Calculated properties

## rhombohedral CrCl3 (No. 148)
r2SCAN+rVV10 results
maximum local spin moment: 2.700 μB
measured: ordered moment = 2.86 μB (single crystal, for Cr, 5.5 K, single-crystal neutron diffraction)

## HfZrSe4 (No. 13), ultrathin sheet, 1 layer
HSE06@PBE results
valence band maximum below the vacuum level: 6.02 eV

## MgHg2S2Se (No. 156)
MACE-MPA-0 (machine-learned potential) results
E_form: -0.53 eV per atom

## Ni2Al5 (P63/mmc), neutral Al vacancy (next to 6 Al and 6 Ni), 28-atom cell
DFT-LDA results
N(E) within ~0.4 eV of EF: 0.350 states/eV per atom

## alpha-HgI2
r2SCAN+D3(BJ) results
average electron effective mass: 0.21 m0
measured: HgI2 (phase not stated): electron mass = 0.39 m_e (along c, polaron mass, at 5 K or lower, cyclotron resonance)

## TaMo (010) surface (No. 65), 11.6 Å film
MACE-MPA-0 (machine-learned potential) results
γ_surf: 2.71 J/m^2

## WMo (100) surface (No. 65), 6.3 Å film
DFT (PBEsol) results
N(E) within ~0.2 eV of EF: 1.236 states/eV per atom

## β-AlGaO3
revPBE+D3 results
volume: 10.1 Å³/atom

## Ca2PI (11-20) surface (No. 166), 12.9 Å film
DFT (PBE) results
calculated E_gap: 1.52 eV

## ZrTaNb2N4 (No. 156), Ti incorporated on the Ta sublattice (TiTa), 1 in 4
PET-OMat-S (machine-learned potential) results
substitution energy: -1.09 eV

## CsBSe3 (001) surface (No. 14), 11.8 Å film
DFT (PBEsol) results
conduction band minimum below the vacuum level: 3.10 eV

## wurtzite InAs (10-10) surface, 3.7 Å film
r2SCAN meta-GGA results
conduction band minimum below the vacuum level: 3.55 eV
measured: InAs (cubic, F-43m): electron affinity = 4.9 eV